{"compound": "AlGaN₂", "space_group": "P3m1", "method": "B3LYP", "theoretical bandgap energy [eV]": 4.3}
{"compound": "beta-InSe", "space_group": "P6₃/mmc", "system": "-1.5% (0001) biaxial strain", "method": "r2SCAN+D3(BJ)-ATM", "theoretical bandgap energy [eV]": 1.2, "measured": "unstrained InSe (P63/mmc): band gap = 1.34 eV (12 K, photoluminescence)"}
{"compound": "Zr₂PbBaO₆", "space_group": "Pmm2", "system": "uniaxial strain ε = -1.5% along [001]", "method": "vdW-DF", "theoretical bandgap energy [eV]": 3.2}
{"compound": "Cu₂S", "space_group": "P4₃2₁2", "system": "uniaxial strain ε = +0.5% along [110]", "method": "PBE0", "theoretical bandgap energy [eV]": 2.4, "measured": "unstrained Cu2S (phase not stated): band gap = 1.2 eV (0 K)"}
{"compound": "Janus SnSSe", "space_group": "P3m1", "system": "+1.5% biaxial strain in the (0001) plane", "method": "HSE06@PBE", "theoretical bandgap energy [eV]": 1.3, "measured": "SnSSe (alloy, P-3m1): band gap = 1.59 eV (nanostructure, diffuse reflectance)"}
{"compound": "GaCuSe₂", "space_group": "P6₃/mmc", "system": "+3% (0001) biaxial strain, out-of-plane dimension fixed", "method": "PBEsol", "theoretical bandgap energy [eV]": 0.0, "measured": "unstrained GaCuSe2 (chalcopyrite, I-42d): band gap = 1.68 eV"}
{"compound": "monoclinic In₂Ge₂O₇", "system": "uniaxial strain ε = -2.4% along [001]", "method": "PBEsol", "theoretical bandgap energy [eV]": 2.0, "measured": "unstrained In2Ge2O7 (C2/m): band gap = 4.43 eV"}
{"compound": "Hf₃P₂S₃", "space_group": "P6̄2m", "system": "-0.5% (0001) biaxial strain", "method": "PBEsol", "theoretical bandgap energy [eV]": 0.0}
{"compound": "phenacite-type Ge₃N₄", "system": "initially P63/m", "method": "HSE06@PBE", "theoretical bandgap energy [eV]": 3.6}
{"compound": "In₂Pb₂O₅", "space_group": "Ima2", "method": "PBE", "theoretical bandgap energy [eV]": 1.3}
{"compound": "InGa3As4", "space_group": "P-43m", "method": "HSE06@PBE", "theoretical bandgap energy [eV]": 0.8, "measured": "In0.25Ga0.75As (alloy, F-43m): band gap = 1.18 eV (film, strained on GaAs, optical measurement)"}
{"compound": "YScAl2N4", "space_group": "P4/mmm", "method": "WC", "theoretical bandgap energy [eV]": 0.4}